Simulation summary

K$_2$Cu in P6/mmm, No. 191 by GGA-PBEsol → electronic DOS in a window of about ±0.2 eV centered on the Fermi energy 0.384 states/eV per atom, average band velocity magnitude at E$_F$ 6.519 10⁵ m/s, elastic stiffness constant C$_{11}$ 11.67 GPa, elastic stiffness constant C$_{12}$ 17.38 GPa, elastic stiffness constant C$_{13}$ 1.44 GPa, elastic stiffness constant C$_{33}$ 22.18 GPa
Ag$_2$AuCu$_5$ in Amm2, No. 38, at a pressure of 10 GPa by GGA-PBEsol → electronic DOS in a window of about ±0.2 eV centered on the Fermi energy 0.274 states/eV per atom
Ag$_2$ZnSiSe$_2$Te$_2$ in C2, No. 5, under uniaxial strain of -1% in the [100] direction by r²SCAN → atomic volume 27 Å^3/atom
As$_5$P, 2D slab, ε$_{biax}$ = +1.5% in plane by GGA-PBEsol → energy relative to the unstrained structure 4.172 meV per atom, mean normal membrane stress (tension positive) 1.100 N/m
HfSiO$_4$ in I4$_1$/amd, No. 141, under uniaxial strain of -1% in the [001] direction by GGA-PBEsol → atomic volume 11 Å^3/atom; vs experimental value: unstrained HfSiO4 (I41/amd): volume = 10.73 Å³/atom (diffraction)
MgAg$_2$ZrSe$_4$ in I-4, No. 82 by AM05 → conduction-band effective mass 0.77 m_e
HCdOF in Pmn2$_1$, No. 31 by r²SCAN-L (remark: doubtful: it includes the strain energy of another functional's geometry) → heat of formation -1.6 eV per atom
C$_2$Cl$_4$N$_3$P in Cmcm, No. 63, at a pressure of 0.5 GPa by r²SCAN+D4 → hole effective mass m$_h$* harmonically averaged over directions 1.704 m_e
Au$_3$AgIn$_3$Sb$_2$ in I-4m2, No. 119 by GGA-PBEsol → heat of formation -0.1 eV per atom
ZrSe$_2$ in R-3m, No. 166 by LDA → elastic stiffness constant C$_{33}$ 40.34 GPa, elastic stiffness constant C$_{44}$ 2.17 GPa, Poisson's ratio (Voigt–Reuss–Hill average) 0.322
Hf$_2$Ti$_2$NbN$_5$ in R-3m, No. 166 by PET-MAD-S 1.6 (machine-learned potential) (remark: without LO-TO splitting) → top zone-centre optical mode 564 cm^-1
Pd4CuAgSn2 in P4/nmm, at 16 GPa by TM → electronic DOS in a window of about ±0.4 eV centered on the Fermi energy 0.371 states/eV per atom
Hf$_2$SnV$_2$S$_{10}$ in P-3m1, No. 164 by LDA → maximum local spin moment 1.067 Bohr magnetons
Ag2MgSiO4 in I-4, at 8 GPa by HSE → lattice constant a 4.895 Å, unit cell dimension c 8.179 Å, ρ 5.628 g/cc, nearest-neighbor distance averaged over all atoms 1.835 Å, minimum first-shell distance around Mg 1.905 Å, longest Mg–X distance (X = first-shell neighbor) 1.905 Å
In$_2$GeS in Pmm2, No. 25 by GGA-PBEsol → ΔE relative to the I-42d configuration 24.10 meV per atom
fcc Au, under uniaxial strain of +1.2% in the [110] direction by r²SCAN → atomic volume 18 Å^3/atom; vs experimental value: unstrained Au (Fm-3m): volume = 16.96 Å³/atom (diffraction)
FeCo$_3$Al$_2$ in P4/mmm, No. 123, under uniaxial strain of +1% in the [001] direction, other dimensions fixed by r²SCAN → calculated electronic band gap 0.0 eV
NbSn$_2$ in Fddd, No. 70, at a pressure of 1 GPa by r²SCAN → lattice constant a 5.670 Å, lattice parameter b 9.861 Å, unit cell dimension c 19.15 Å, ρ 8.198 g/cc, nearest-neighbor distance averaged over all atoms 2.885 Å, minimum first-shell distance around Sn 2.862 Å; vs experimental value: NbSn2 (Fddd): a = 5.626, b = 9.874, c = 19.116 Å (diffraction, on the paper's own axes); NbSn2 (Fddd) at ambient pressure: density = 8.08 g/cm³
SmAgAuGa$_2$ in P4/nmm, No. 129 by rVV10+U → atomic volume 22 Å^3/atom
Zr$_3$ReAl$_3$Si$_2$ in P-62m, No. 189 by HSE → electronic DOS in a window of about ±0.2 eV centered on the Fermi energy 0.440 states/eV per atom
Mg$_2$PbSnS$_4$ in P2/m, No. 10 by r²SCAN → heat of formation -1.0 eV per atom
BaCu$_2$InS$_4$ in I-42m, No. 121 by r²SCAN → ρ 4.727 g/cc, nearest-neighbor distance averaged over all atoms 2.501 Å, lattice constant a 6.543 Å, unit cell dimension c 8.329 Å, mean distance between the indium site and the 4 closest atoms 2.480 Å
ZrSe$_3$ in Cmcm, No. 63 by r²SCAN+D3(BJ) → atomic volume 24 Å^3/atom; vs experimental value: ZrSe3 (P21/m): volume = 23.89 Å³/atom (diffraction)
IrCo$_2$CuAl$_4$ in R-3m, No. 166 by r²SCAN → electronic DOS in a window of about ±0.2 eV centered on the Fermi energy 0.608 states/eV per atom
C$_8$H$_6$IN in P-1, No. 2 by HSE06+D3 → atomic volume 13 Å^3/atom
HfZr$_2$TiTe$_8$ in P2/m, No. 10, at a pressure of 4 GPa by TM → calculated electronic band gap 0.0 eV
LiVSe$_2$ in R3m, No. 160 by M11-L → calculated electronic band gap 0.3 eV
TaCu$_3$ in Pmmn, No. 59 by GGA-PBEsol → reflectivity R(λ = 589 nm) 55.47 %, refractive index at a wavelength of 589 nm 3.720, extinction coefficient k at 589 nm 3.337, refractive index at a wavelength of 193 nm 1.320
IrPtNi$_2$Al$_4$ in I4mm, No. 107, under uniaxial strain of +1.5% in the [110] direction by GGA-PBEsol → atomic volume 13 Å^3/atom
Zn$_2$In$_2$GaGe in P1, No. 1 by r²SCAN → electronic DOS in a window of about ±0.2 eV centered on the Fermi energy 0.312 states/eV per atom
ThCuPO in P4/nmm, No. 129 by r²SCAN → atomic volume 16 Å^3/atom
VZrS$_2$Se$_2$ in P-3m1, No. 164, at a pressure of 3 GPa by LDA (VWN) (remark: doubtful: the average over energy may be far from the value at the Fermi level itself, and can even change the other way) → electronic DOS in a window of about ±0.2 eV centered on the Fermi energy 0.430 states/eV per atom, spin polarisation of the electronic states near the Fermi level 10.29 %